Computed values

| Compound | Symmetry | Case | Theory | Remark | Result | observed |
|---|---|---|---|---|---|---|
| gamma-GaSe | No. 160 | free-standing 2D crystal, 3-layer slab | PBE+D3(BJ) | - | ionization potential (IP) 5.32 eV | GaSe (phase not stated): ionisation energy = 5.4 eV |
| CrB-type ScSi | - | (001) face, film thickness 9.1 Å | PBEsol | - | average nearest-neighbor distance 2.560 Å; film thickness (nucleus to nucleus) 7.532 Å; shortest interatomic distance 2.362 Å | - |
| hexagonal Nb<sub>3</sub>CN<sub>2</sub> | No. 187 | (11-20) face, film thickness 4.5 Å | r²SCAN+D3(BJ) | - | work function 3.87 eV | - |
| rhombohedral CoIrNi<sub>2</sub>Si<sub>8</sub> | No. 166 | - | MACE-MPA-0 (machine-learned potential) | - | enthalpy of formation -0.43 eV per atom | - |
| rhombohedral ScBiFe<sub>2</sub>O<sub>6</sub> | No. 146 | nickel-for-iron substitution (Ni<sub>Fe</sub>) (3-fold site), 1 in every 8 substituted | PBE | - | a-axis lattice constant 5.410 Å; c-axis lattice parameter 13.98 Å; avg. dopant–NN distance (3 neighbors) 1.987 Å; ΔV<sub>atom</sub>/V<sub>atom</sub> -0.923 % | - |
| Cd2SeTe | P3m1 | S substituting for Se, 1 in 9 | PBEsol | - | a-axis lattice constant 4.438 Å; c-axis lattice parameter 7.262 Å; avg. dopant–NN distance (4 neighbors) 2.577 Å; ΔV<sub>atom</sub>/V<sub>atom</sub> -0.671 % | - |
| trigonal HfNbS<sub>4</sub> | No. 164 | neutral hafnium on the niobium site (Hf<sub>Nb</sub>), 24 atoms per supercell, pure elements as reference | PBE+D3(BJ) | - | energy of formation -1.63 eV | - |
| NiNb2S5 | Cmcm | sheet, 2 layers | PBE | - | D(E) averaged from about 0.2 eV below to about 0.2 eV above E<sub>F</sub> 0.216 states/eV per atom | - |
| hexagonal AlB<sub>3</sub>N<sub>4</sub> | No. 186 | - | MACE-MPA-0 (machine-learned potential) | - | E<sub>mix</sub> (ref. AlN and BN, both P63mc) 233.5 meV/atom | - |
| α-CaH<sub>2</sub> | - | neutral interstitial fluorine atom (F<sub>i</sub>), 24-site supercell | r2SCAN | - | largest host-atom relaxation distance 2.762 Å | - |
| Al<sub>3</sub>GaTe<sub>2</sub>SeS | - | free-standing 2D crystal | PBEsol | - | enthalpy of formation -0.50 eV per atom | - |
| rhombohedral Ti<sub>2</sub>CN | No. 166 | neutral carbon monovacancy (V<sub>C</sub>), 28-site supercell | PBE | - | D(E) averaged from about 0.4 eV below to about 0.4 eV above E<sub>F</sub> 0.319 states/eV per atom | - |
| tetragonal LiInO<sub>2</sub> | No. 141 | (110) face, film thickness 4.6 Å | PBEsol | - | γ<sub>surf</sub> 1.60 J m⁻² | - |
| monoclinic Na<sub>2</sub>LiRh<sub>3</sub>O<sub>6</sub> | No. 12 | phosphorus-for-oxygen substitution (P<sub>O</sub>) (site 2 of 2), 1 in every 18 substituted | PBE | - | a-axis lattice constant 5.471 Å; unit-cell edge length b 9.517 Å; c-axis lattice parameter 5.487 Å; avg. dopant–NN distance (6 neighbors) 2.397 Å; ΔV<sub>atom</sub>/V<sub>atom</sub> 5.269 % | - |
| rhombohedral Ca2ScRuO6 | R-3 | - | PBE | - | a-axis lattice constant 5.613 Å; c-axis lattice parameter 13.50 Å; mass per unit volume 4.357 g/cm3; average nearest-neighbor distance 2.051 Å; mean interatomic distance between calcium and its 12 nearest neighbouring atoms 2.809 Å | - |
| monoclinic SnSSe | No. 6 | - | r²SCAN+D3(BJ) | - | hole effective mass (harmonic mean over directions) 0.531 m_0 | - |
| monoclinic Al<sub>2</sub>TaNbO<sub>8</sub> | No. 8 | - | PBEsol | doubtful | hole effective mass (harmonic mean over directions) 1.228 m_0 | - |
| WS2 | - | Cl substituting for S in a sheet, under -2% of biaxial strain in its plane, 1 in 24 | PBE | doubtful | work function 3.99 eV | - |
| TiHf2Si6 | C222 | - | PBEsol | - | D(E) averaged from about 0.4 eV below to about 0.4 eV above E<sub>F</sub> 0.394 states/eV per atom | - |
| cubic Co<sub>4</sub>Al<sub>3</sub>Fe | No. 229 | neutral cobalt on the aluminum site (Co<sub>Al</sub>), 32-site supercell | r2SCAN | - | D(E) averaged from about 0.4 eV below to about 0.4 eV above E<sub>F</sub> 0.356 states/eV per atom; DOS spin polarization near E<sub>F</sub> 25.47 %; cell spin magnetic moment 26.01 μB; largest atomic spin magnetic moment 2.874 μB | - |
| hexagonal close-packed Ti | - | substitutional hafnium dopant (Hf<sub>Ti</sub>), 1 in every 36 substituted | r2SCAN | - | D(E) averaged from about 0.4 eV below to about 0.4 eV above E<sub>F</sub> 1.152 states/eV per atom | - |
| zinc-blende InP | F-43m | (110) surface, 16.6 Å film | PBEsol+D3(BJ) | - | electron affinity χ 4.22 eV | electron affinity = 4.4 eV ((110) face, derived from the photoelectric threshold) |
| monoclinic Rh<sub>3</sub>Ni<sub>2</sub> | No. 12 | (100) face, film thickness 11.3 Å | PBE | - | net magnetization 0.28 Bohr magnetons per atom | - |
| TlCl | Cmcm | Te substituting for Cl, 1 in 12 | LDA | - | cell spin magnetic moment 1 μB; largest atomic spin magnetic moment 0.572 μB | - |